Computed values

cubic U₃Si | PBE | mean atomic volume: 19.3 A^3/atom [experiment: volume 20.52 Å³/atom (diffraction)]
orthorhombic RuFeKF₇ (Imma, #74) | r²SCAN | mean atomic volume: 15.1 A^3/atom
rhombohedral WTl₂RbO₃F₃ (R3, #146) | r2SCAN+rVV10 | mean atomic volume: 18.0 A^3/atom
rhombohedral AlNiF₆ (R3̄, #148) | r2SCAN+U | mean atomic volume: 10.9 A^3/atom